DFT results

compound; space group; system; method; remark; result; lab value
LaGaTe2; Pmc21; -; HSE06; -; "volumetric mass density 6.560 g cm⁻³; average nearest-neighbour interatomic distance 2.882 Å; cell parameter a 4.462 Å; lattice parameter b 6.259 Å; c 8.407 Å; mean nearest-neighbor distance dNN(Te) 2.793 Å"; -
SrSi2; P4332; -; r2SCAN; -; "volumetric mass density 3.415 g cm⁻³; average nearest-neighbour interatomic distance 2.682 Å; cell parameter a 6.539 Å; mean bond length between the Sr site and its 8 nearest neighbours 3.289 Å"; density = 3.35 g/cm³ (cubic), a = 6.534 Å (polycrystal, powder X-ray diffraction)
CdMg3Zn4Zr4; No. 107; -; r2SCAN; -; "volumetric mass density 5.797 g cm⁻³; average nearest-neighbour interatomic distance 2.850 Å; cell parameter a 4.413 Å; c 23.88 Å; mean bond length at the Mg site for 12-fold coordination 3.020 Å; mean bond length at the Cd site for 12-fold coordination 3.022 Å"; -
GaAl3AsP3; P3m1; -; r2SCAN; -; "volumetric mass density 3.138 g cm⁻³; average nearest-neighbour interatomic distance 2.383 Å; cell parameter a 3.897 Å; c 12.82 Å; mean bond length between the P site and its 4 nearest neighbours 2.380 Å"; -
Ge4Pb3Si; No. 38; -; r2SCAN; -; "volumetric mass density 6.729 g cm⁻³; average nearest-neighbour interatomic distance 2.578 Å; cell parameter a 4.324 Å; lattice parameter b 8.610 Å; c 12.47 Å; mean bond length between the Pb site and its 4 nearest neighbours 2.761 Å"; -
S2SeTeZn4; No. 121; -; r2SCAN; -; "volumetric mass density 4.924 g cm⁻³; average nearest-neighbour interatomic distance 2.410 Å; cell parameter a 5.647 Å; c 11.26 Å; mean bond length between the Zn site and its 4 nearest neighbours 2.446 Å"; -
AgAsLu2Se2; No. 119; -; r2SCAN; -; "volumetric mass density 6.388 g cm⁻³; average nearest-neighbour interatomic distance 2.680 Å; cell parameter a 4.467 Å; c 17.99 Å; mean bond length between the Lu site and its 4 nearest neighbours 2.700 Å"; -
Ge3H12GaN; R3m; -; HSE06+D3; -; "volumetric mass density 2.378 g cm⁻³; average nearest-neighbour interatomic distance 1.556 Å; cell parameter a 10.48 Å; c 6.906 Å; mean bond length between the Ge site and its 3 nearest neighbours 1.521 Å"; -
Cd5S2Se2Te; No. 160; -; r2SCAN; -; "volumetric mass density 6.628 g cm⁻³; average nearest-neighbour interatomic distance 2.809 Å; cell parameter a 4.001 Å; c 49.44 Å; mean bond length between the Cd site and its 6 nearest neighbours 2.840 Å"; -
AlN3P3Sb5; No. 156; -; r2SCAN; -; "volumetric mass density 4.266 g cm⁻³; average nearest-neighbour interatomic distance 2.264 Å; cell parameter a 3.812 Å; c 23.83 Å; mean radius of the first coordination shell around the antimony site 2.435 Å"; -
AlAsSeZn; No. 160; -; r2SCAN; -; "volumetric mass density 4.488 g cm⁻³; average nearest-neighbour interatomic distance 2.432 Å; cell parameter a 4.010 Å; c 19.63 Å; mean bond length between the Al site and its 4 nearest neighbours 2.441 Å"; -
Al5P3As2; C2; -; r2SCAN; -; "volumetric mass density 2.925 g cm⁻³; average nearest-neighbour interatomic distance 2.390 Å; cell parameter a 12.42 Å; lattice parameter b 5.557 Å; c 8.784 Å; angle between the a and c axes of the conventional cell 135.0 degrees"; -
Ge2Sn7C; R3m; -; r2SCAN; -; "volumetric mass density 5.702 g cm⁻³; average nearest-neighbour interatomic distance 2.561 Å; cell parameter a 4.312 Å; c 53.61 Å; mean radius of the first coordination shell around the tin site 2.699 Å"; -
C4HfZr3; No. 221; -; PBEsol; -; "volumetric mass density 8.237 g cm⁻³; average nearest-neighbour interatomic distance 2.327 Å; cell parameter a 4.654 Å; mean bond length at the Zr site for 6-fold coordination 2.327 Å; mean bond length at the Hf site for 6-fold coordination 2.327 Å"; -
AsNbPTa; No. 8; -; r2SCAN; -; "volumetric mass density 9.467 g cm⁻³; average nearest-neighbour interatomic distance 2.551 Å; cell parameter a 12.06 Å; lattice parameter b 3.386 Å; c 6.795 Å; angle between the a and c axes of the conventional cell 106.3 degrees"; -
NaPSe2; No. 160; -; r2SCAN; -; "volumetric mass density 4.048 g cm⁻³; average nearest-neighbour interatomic distance 2.715 Å; cell parameter a 3.781 Å; c 21.06 Å; mean bond length between the P site and its 6 nearest neighbours 2.622 Å"; -
LiNiSiY; No. 216; -; r2SCAN; -; "volumetric mass density 5.071 g cm⁻³; average nearest-neighbour interatomic distance 2.688 Å; cell parameter a 6.208 Å; mean bond length between the Ni site and its 8 nearest neighbours 2.688 Å"; -
Cu3Mg2Sc2Zn; No. 115; -; r2SCAN; -; "volumetric mass density 5.014 g cm⁻³; average nearest-neighbour interatomic distance 2.757 Å; cell parameter a 4.520 Å; c 6.396 Å; mean bond length between the Cu site and its 8 nearest neighbours 2.763 Å"; -
GaHf2Zn; No. 123; -; r2SCAN; doubtful: two programs disagree under PBEsol; volumetric mass density 11.45 g cm⁻³; -
L21 Co2GaTi; -; (001) biaxial strain, ε = +4.5%; r2SCAN; -; "volumetric mass density 7.692 g cm⁻³; average nearest-neighbour interatomic distance 2.550 Å; shortest Co nearest-neighbour distance 2.550 Å; longest Co–neighbour distance in the first coordination sphere 2.550 Å; out-of-plane strain ε⊥ for the (001) orientation -4.181 %"; -
CaS4Sr3; No. 65; -; r2SCAN; -; "volumetric mass density 3.381 g cm⁻³; average nearest-neighbour interatomic distance 2.954 Å; cell parameter a 8.431 Å; lattice parameter b 11.92 Å; c 4.215 Å; mean bond length between the Ca site and its 6 nearest neighbours 2.929 Å"; -
Br3InRb; No. 44; -; r2SCAN; -; "volumetric mass density 3.524 g cm⁻³; average nearest-neighbour interatomic distance 2.765 Å; cell parameter a 9.084 Å; lattice parameter b 14.23 Å; c 6.417 Å; mean bond length at the Rb site for 8-fold coordination 3.644 Å"; -
Li2STe3Tl2; No. 5; -; r2SCAN; -; "volumetric mass density 5.533 g cm⁻³; average nearest-neighbour interatomic distance 2.599 Å; cell parameter a 13.92 Å; lattice parameter b 6.410 Å; c 6.239 Å; angle between the a and c axes of the conventional cell 115.5 degrees"; -
CuInSb; No. 11; -; PBEsol; -; "volumetric mass density 7.751 g cm⁻³; average nearest-neighbour interatomic distance 2.665 Å; cell parameter a 5.006 Å; lattice parameter b 4.029 Å; c 6.378 Å; angle between the a and c axes of the conventional cell 91.46 degrees"; -
Cu2HfY; No. 123; -; r2SCAN; -; "volumetric mass density 8.747 g cm⁻³; average nearest-neighbour interatomic distance 2.822 Å; cell parameter a 3.336 Å; c 6.731 Å; mean bond length between the Cu site and its 13 nearest neighbours 3.029 Å"; -
Al2Ga2S3Se2Te; No. 1; -; r2SCAN; -; "volumetric mass density 3.808 g cm⁻³; average nearest-neighbour interatomic distance 2.297 Å; cell parameter a 6.672 Å; lattice parameter b 6.697 Å; c 6.843 Å; mean bond length at the S site for 2-fold coordination 2.240 Å"; -
HfNbVN3; P312; -; r2SCAN; -; "volumetric mass density 9.324 g cm⁻³; average nearest-neighbour interatomic distance 2.213 Å; cell parameter a 5.205 Å; c 5.532 Å; mean bond length between the V site and its 6 nearest neighbours 2.216 Å"; -
Ge3Si; No. 166; -; r2SCAN; -; "volumetric mass density 4.626 g cm⁻³; average nearest-neighbour interatomic distance 2.412 Å; cell parameter a 3.967 Å; c 38.86 Å; mean bond length between the Si site and its 4 nearest neighbours 2.403 Å"; -
Ag2NaO6Pd3; No. 10; -; r2SCAN; -; "volumetric mass density 6.729 g cm⁻³; average nearest-neighbour interatomic distance 2.035 Å; cell parameter a 4.378 Å; lattice parameter b 5.487 Å; c 6.925 Å; angle between the a and c axes of the conventional cell 104.0 degrees"; -
KLaS2; P63/mmc; -; r2SCAN; -; "volumetric mass density 3.432 g cm⁻³; average nearest-neighbour interatomic distance 3.004 Å; cell parameter a 4.278 Å; c 14.79 Å; mean bond length between the S site and its 3 nearest neighbours 2.913 Å"; -
MgO4Sr; No. 5; -; r2SCAN; -; "volumetric mass density 3.979 g cm⁻³; average nearest-neighbour interatomic distance 1.762 Å; cell parameter a 6.528 Å; lattice parameter b 3.783 Å; c 6.671 Å; angle between the a and c axes of the conventional cell 116.9 degrees"; -
NiPTe; P3m1; -; rVV10; -; "volumetric mass density 6.193 g cm⁻³; average nearest-neighbour interatomic distance 2.410 Å; cell parameter a 3.715 Å; c 4.874 Å; mean bond length between the P site and its 3 nearest neighbours 2.322 Å"; -